Computed values

formula; space group; system; experiment; theory; result
hexagonal Li1 Mo2 O8 Tl3; P6₃mc; -; -; r2SCAN meta-GGA; "maximum e31,f 0.80 C/m2; energy harvesting figure of merit in the optimum orientation 3.7 GPa"
CdI2-type ZrSe₂; -; -; -; r2SCAN+rVV10; "F_vib(50 K) 27 meV/atom; F_vib(100 K) 22 meV/atom; F_vib(200 K) 1 meV/atom; F_vib(298 K) -31 meV/atom; F_vib(600 K) -174 meV/atom; F_vib(1000 K) -423 meV/atom"
β-TaON; -; at 600 K; -; r2SCAN meta-GGA; "phonon thermal conductivity along the a axis 11 W/m·K; b-axis lattice thermal conductivity 11 W/m·K; LTC along the c-axis 11 W/m·K"
trigonal Bi1 Mg2 Sb1 Sr1; P3m1; -; -; r2SCAN and r2SCAN+rVV10; "no 3.048; refractive index nc (E ∥ c) 3.047"
Ba2Co(SeO3)2Cl2; Pnnm; at 300 K; -; r2SCAN+U; "percentage ratio of third-order to harmonic forces under classical thermal sampling 17; 4ph percentage of the scattering rate of heat-carrying modes 15; tunnelling contribution as a percentage of thermal conductivity 22"
rhombohedral Ga3 Mg1 Rh4; R-3m; -; -; r2SCAN meta-GGA; "Tc with μ* = 0.10 0.00 K; Tc with μ* = 0.16 0.00 K"
cubic Al1 Hf1 Ir1 Ru1; F-43m; mobile holes (h⁺); -; HSE06+SOC; "max. power factor/τ (Seebeck magnitude ≥ 100 μV/K, T = 600 K) 12 ×10¹⁰ W/(m K² s); max. power factor/τ (Seebeck magnitude ≥ 100 μV/K, T = 900 K) 25 ×10¹⁰ W/(m K² s)"
1T-PtS₂; -; -; linear thermal expansion coefficient = 2.3 10⁻⁶/K (Cd(OH)2 type, powder, along a, 293 to 835 K, high-temperature X-ray diffraction), volume = 18.26 Å³/atom (diffraction); r2SCAN+rVV10; "average linear thermal expansivity at T = 300 K 11.0 ppm/°C; coefficient of thermal expansion at 300 K in the full quasiharmonic approximation 12.1 ppm/°C; mean Gruneisen coefficient γ(300 K) 0.39; isochoric temperature derivative of pressure at 300 K 0.75 MPa/K; volumetric expansion from zero-point vibrations relative to the static lattice 0.47 % of volume; V(300 K) 18.90 Å³/atom"